Simulation summary

Q: What does rev-vdW-DF2 give for NaLuS2 [R-3m]?
A: The volume is 21.4 Å³ per atom.
Experiment gives it a volume of 21.69 Å³/atom (300 K, diffraction).

Q: What does PBE give for K2ReI6 [Fm-3m]?
A: The volume is 42.1 Å³ per atom.
In experiments on K2ReI6 (Pc), the volume is 38.75 Å³/atom (295 K, diffraction).

Q: What does r2SCAN give for VMo2C2 [Cmcm]?
A: The volume is 10.8 Å³ per atom.

Q: What does r2SCAN+rVV10 give for CuFeBr4 [P-42c]?
A: The volume is 27.6 Å³ per atom.

Q: What does r2SCAN give for MnNi9Ga2 [P4/mmm]?
A: The volume is 11.1 Å³ per atom.

Task: estimate the rev-vdW-DF2 result for LiSnP [R-3m].
Answer: volume 20.8 Å³ per atom

Task: estimate the r2SCAN result for ZrRu2Si2 [I4/mmm].
Answer: volume 15.5 Å³ per atom

Q: What does r2SCAN+rVV10 give for K2NaAlBi2 [Ibam]?
A: The volume is 33.6 Å³ per atom.

Q: What does PBE give for Mo4BeB3 [I4/mcm]?
A: The volume is 10.9 Å³ per atom.

Q: What does r2SCAN+rVV10 give for Hf8B3Te6 [R-3m]?
A: The volume is 20.9 Å³ per atom.

Q: What does r2SCAN give for LaAu [Pnma]?
A: The volume is 27.6 Å³ per atom.

Task: estimate the PBE result for CaHf2SnO6 [R-3].
Answer: volume 17.1 Å³ per atom

Task: estimate the r2SCAN result for Mn2Zr5N8 [I4/mmm].
Answer: volume 12.2 Å³ per atom

Task: estimate the r2SCAN result for CrSiO3(OH) [Pm].
Answer: volume 7.8 Å³ per atom

Q: What does r2SCAN give for KLa2CuS4 [C2/m]?
A: The volume is 26.5 Å³ per atom.

Task: estimate the r2SCAN+U result for LiNi4O5 [C2/m].
Answer: volume 8.9 Å³ per atom

Q: What does LDA give for SrI2 [C2/m]?
A: The volume is 51.7 Å³ per atom.
In experiments on SrI2 (Pbca), the volume is 41.45 Å³/atom (diffraction).

Q: What does r2SCAN give for TiTa3BeB [Aem2]?
A: The volume is 13.9 Å³ per atom.

Task: estimate the r2SCAN+U result for CdFeO3 [P-1].
Answer: volume 11.6 Å³ per atom

Q: What does r2SCAN give for RaGe2 [I4_1/amd]?
A: The volume is 30.3 Å³ per atom.

Q: What does r2SCAN give for Ba3W2O9 [P-3m1]?
A: The volume is 15.0 Å³ per atom.
As measured, Ba3W2O9 (R-3c) has a volume of 14.80 Å³/atom (diffraction).

Q: What does r2SCAN give for Na4(CO3)F2 [P1]?
A: The volume is 12.4 Å³ per atom.

Q: What does r2SCAN+U give for Sr4MnRuO8 [Cmmm]?
A: The volume is 13.7 Å³ per atom.

Q: What does r2SCAN+rVV10 give for Ba3ThSe7 [Imm2]?
A: The volume is 31.5 Å³ per atom.

Q: What does r2SCAN give for Pa3Pt2Si4 [P-62m]?
A: The volume is 19.2 Å³ per atom.

Q: What does PBE0 give for Na3RhH4 [I4/mmm]?
A: The volume is 12.1 Å³ per atom.

Q: What does r2SCAN give for ThIn3 [Pm-3m]?
A: The volume is 26.4 Å³ per atom.
Experimentally, ThIn3 (Pm-3m) has a volume of 30.51 Å³/atom (diffraction).

Task: estimate the r2SCAN result for RbLi6Se3 [P-3m1].
Answer: volume 23.6 Å³ per atom

Task: estimate the PBE result for TaBe2C2 [P-3m1] (no spin).
Answer: volume 8.6 Å³ per atom

Q: What does r2SCAN give for V3WAl2C2 [P3m1]?
A: The volume is 12.2 Å³ per atom.

Q: What does r2SCAN+rVV10 give for KF3 [I4/mcm]?
A: The volume is 15.2 Å³ per atom.

Q: What does r2SCAN give for BaCo2Ge2 [I4/mmm]?
A: The volume is 20.2 Å³ per atom.